Sc₄Be₃Ge₄ (space group C2/m, monoclinic)
functional: r²SCAN
calculated Eg: 0.0 eV

Li₂MnOS (space group Imma, orthorhombic)
functional: r²SCAN
calculated density: 3.16 g/cm^3
energy relative to the most stable decomposition products: 20 meV/atom
atomisation energy per atom: 4.09 eV per atom

BaLa₂FeS₅ (space group I4/mcm, tetragonal)
functional: r²SCAN
net spin moment: 0.0 μ_B/atom

cubic inverse Heusler Mn₂RhGa
functional: r²SCAN
calculated density: 8.43 g/cm^3
atomisation energy per atom: 4.11 eV per atom
total DOS at the Fermi energy: 0.55 per eV per atom

CsKZnTe2 (space group I4mm), start: HSE06
functional: GW (G0W0@HSE06)
calculated Eg: 3.7 eV

VS (vanadium(II) sulfide) (space group Cmcm, orthorhombic)
functional: r2SCAN+D4
mean atomic volume: 16 Å3/atom
experiment: VS (P63/mmc): volume 14.21 Å³/atom (diffraction)

La2Au2ZnSn (space group Pmc21)
functional: r²SCAN
modulus of rigidity: 34 GPa
Young's modulus (Y): 88 GPa

DyCu₃Mn₄O₁₂ (space group Im3̄, cubic)
functional: r²SCAN
remark: 4f moments left out
net spin moment: 0.5 μ_B/atom

CoTeBr (space group C2/m, monoclinic)
functional: HSE06
calculated Eg: 1.4 eV

RbCl3 (space group Pa-3)
functional: r²SCAN
E_form: -1.2 eV per atom

Mg2MnH7 (space group Imm2)
functional: r²SCAN
calculated density: 2.56 g/cm^3
energy relative to the most stable decomposition products: 40 meV/atom
atomisation energy per atom: 2.48 eV per atom

Fe₂IrO₆ (space group P4₂/mnm, tetragonal)
functional: r²SCAN
calculated density: 7.28 g/cm^3
atomisation energy per atom: 4.97 eV per atom
total DOS at the Fermi energy: 0.29 per eV per atom

Pt₂Ge₃Ir₂S₅ (space group P1, triclinic)
functional: HSE06
calculated smallest direct band-gap energy Eg,dir: 0.91 eV

HfB₂O₅ (space group P4/nbm, tetragonal)
functional: r²SCAN
net spin moment: 0.0 μ_B/atom

Cs2AgRuCl6 (space group Fm-3m)
functional: r2SCAN+rVV10
maximum magnetic moment on an individual atom: 0.75 μB
magnetic polarization J: 0.00 T

Ba₃VO₅ (space group I4/mcm, tetragonal)
functional: r²SCAN
remark: the magnetic order is undecided
maximum magnetic moment on an individual atom: 0.70 μB
magnetic polarization J: 0.00 T
energy advantage of parallel spin alignment over the best alternative arrangement: 0.0 meV per magnetic atom

CoSi(PO4)2 (space group C2)
functional: r²SCAN
modulus of rigidity: 21.8 GPa
Young's modulus (Y): 47 GPa

FeNbBr₆ (space group P3̄1m, trigonal), double counting: fixed, kelvin: 600
functional: PBEsol+DMFT at 600 K with a fixed double counting, paramagnetic
Eg (DMFT, paramagnetic): 0.0 eV
maximum persistent local magnetic moment along one axis in the paramagnetic state (DMFT): 3.5 μB
largest unscreened (instantaneous) local moment along one axis within DMFT: 3.57 μB

ZrGeF₆ (space group R3, rhombohedral)
functional: HSE06
E_form: -3.2 eV per atom

K₂AgVSe₄ (space group Fddd, orthorhombic)
functional: r2SCAN+rVV10
calculated density: 4.10 g/cm^3
energy relative to the most stable decomposition products: -21 meV/atom
atomisation energy per atom: 3.58 eV per atom

LiFeSi2O6 (space group C2/c)
functional: PBE
calculated smallest direct band-gap energy Eg,dir: 1.31 eV

MgBe₂O₃ (space group Imm2, orthorhombic)
functional: HSE06
net spin moment: 0.0 μ_B/atom

CdZn3BeS5 (space group P1)
functional: PBE
mean atomic volume: 20 Å3/atom

Mo₃O₈ (space group Cmmm, orthorhombic)
functional: r2SCAN, harmonic
softest optical mode frequency at the Γ point (r2SCAN, negative for an unstable mode): 68 cm-1
highest q = 0 phonon frequency from the analytic part of the r2SCAN dynamical matrix: 869 cm-1
lowest cell-doubling phonon frequency (r2SCAN, negative if imaginary): -25 cm-1
highest r2SCAN phonon frequency: 949 cm-1